Q: What does PET-MAD-S 1.6+D3(BJ) (machine-learned potential) give for Bi₂OS₂ (space group P4/nmm) (-1.5% biaxial strain in the (001) plane)?
A: The mean atomic volume is 21.3 A^3/atom.

Task: estimate the DFT (r2SCAN) result for Cs2SiF6 (space group Fm-3m) (+1% biaxial strain in the (111) plane).
Answer: mean atomic volume 19.7 A^3/atom
In the lab, unstrained Cs2SiF6 (Fm-3m) shows a volume of 19.52 Å³/atom (diffraction).

Q: What does HISS give for Co₄Ta₂W₃ (space group P3̄m1)?
A: The mean atomic volume is 14.5 A^3/atom.

Task: estimate the rSCAN result for ordered Hf₀.₅Zr₀.₅ (space group P6̄m2).
Answer: mean atomic volume 22.8 A^3/atom

Q: What does rev-vdW-DF2 give for VCl3 (space group C2/c) (at 2 GPa)?
A: The mean atomic volume is 22.3 A^3/atom.
When VCl3 (R-3) at ambient pressure is measured, the volume is 22.62 Å³/atom (diffraction).

Q: What does DFT-PBEsol give for CdZn3O4 (space group P-4m2) (-1.5% biaxial strain in the (001) plane)?
A: The mean atomic volume is 12.7 A^3/atom.

Q: What does MACE-MPA-0+D3(BJ) (machine-learned potential) give for AlKTe₂ (space group P4₂/m)?
A: The mean atomic volume is 45.2 A^3/atom.

Task: estimate the DFT-PBEsol result for Nb₂Ti₃V₄ (space group P3̄m1).
Answer: mean atomic volume 15.2 A^3/atom

Q: What does MACE-MPA-0 (machine-learned potential) give for α-Ga4GeO8 (space group C2/m) (+3% uniaxial strain along [010])?
A: The mean atomic volume is 11.4 A^3/atom.
When unstrained Ga4GeO8 (C2/m) is measured, the volume is 10.84 Å³/atom (diffraction).

Task: estimate the r2SCAN+D3(BJ)-ATM result for C₂H₉N₄O₄As (space group Cc).
Answer: mean atomic volume 9.1 A^3/atom

Q: What does DFT (r2SCAN) give for Co₂MoNi₇W₂ (space group C2/m) (-3% biaxial strain in the (010) plane)?
A: The mean atomic volume is 11.2 A^3/atom.

Task: estimate the hybrid DFT (HSE06) result for Cu₃Mg₄Ru (space group P4/mmm).
Answer: mean atomic volume 15.3 A^3/atom

Task: estimate the hybrid DFT (HSE06) result for rhombohedral AlBiO₃ (space group R3c) (+2% biaxial strain in the (10-10) plane).
Answer: mean atomic volume 11.4 A^3/atom

Q: What does DFT (r2SCAN) give for Cs₂ReF₆ (cesium hexafluororhenate(IV)) (space group P3̄m1) (-0.75% biaxial strain in the (0001) plane)?
A: The mean atomic volume is 18.7 A^3/atom.

Task: estimate the DFT-PBEsol result for Al₂As₃In₄Sb₃ (space group P4̄m2).
Answer: mean atomic volume 29.5 A^3/atom

Q: What does WC give for CaO₁₂Zn₇ (space group Im3̄)?
A: The mean atomic volume is 10.2 A^3/atom.

Q: What does DFT (r2SCAN) give for ordered CuGa₀.₅Al₀.₅Se₂ (space group Aem2) (+2.4% biaxial strain in the (001) plane)?
A: The mean atomic volume is 22.2 A^3/atom.

Q: What does AM05 give for CoPt₃ (space group Pm3̄m)?
A: The mean atomic volume is 13.9 A^3/atom.
Measurements on CoPt3 (Pm-3m) find a volume of 14.06 Å³/atom (diffraction).

Q: What does DFT-PBEsol give for Pb6Mg4Se4TeS5 (space group Pm)?
A: The mean atomic volume is 24.3 A^3/atom.

Task: estimate the rigid-ion Morse (force field) result for pseudowollastonite-type strontium metasilicate (-0.5% biaxial strain in the (010) plane).
Answer: mean atomic volume 15.3 A^3/atom
Measurements on unstrained SrSiO3 (C2/c) find a volume of 14.92 Å³/atom (293 K, diffraction).

Q: What does PBEsol+SOC give for B₂CaPt₆ (space group P6/mmm) (at 3 GPa)?
A: The mean atomic volume is 15.8 A^3/atom.

Q: What does DFT-PBEsol give for Ag₂BaMgO₈V₂ (space group P3̄)?
A: The mean atomic volume is 13.3 A^3/atom.

Q: What does AM05 give for TaMn2Ga (space group Fm-3m)?
A: The mean atomic volume is 12.9 A^3/atom.

Q: What does DFT (r2SCAN) give for Ca₂CoNi₃ (space group C2/m)?
A: The mean atomic volume is 15.4 A^3/atom.

Q: What does r2SCAN+rVV10 give for I₄LiNi (space group P2/m)?
A: The mean atomic volume is 29.7 A^3/atom.

Q: What does SevenNet-l3i5 (machine-learned potential) give for CrCs₂F₆Li (space group P3̄m1)?
A: The mean atomic volume is 18.2 A^3/atom.

Q: What does rVV10 give for HfSeTe (space group Immm) (at 4.5 GPa)?
A: The mean atomic volume is 31.6 A^3/atom.

Q: What does DFT (r2SCAN) give for C₄Si (space group R3m) (+1.2% uniaxial strain along [0001])?
A: The mean atomic volume is 7.7 A^3/atom.

Task: estimate the PBEsol+D3(BJ) result for Ba2ZnO3 (space group P-3m1).
Answer: mean atomic volume 16.1 A^3/atom
In experiments on Ba2ZnO3 (C2/c), the volume is 17.36 Å³/atom (diffraction).

Q: What does DFT-PBEsol give for CrFe₂Ru (space group P4mm) (remark: not the ground state)?
A: The mean atomic volume is 11.7 A^3/atom.

Q: What does DFT-PBEsol give for STe₅Zn₆ (space group I222)?
A: The mean atomic volume is 23.8 A^3/atom.

Q: What does rev-vdW-DF2 give for TiSe₂ (titanium diselenide) (space group P6₃mc)?
A: The mean atomic volume is 21.9 A^3/atom.
In experiments on TiSe2 (P-3m1), the volume is 21.80 Å³/atom (diffraction).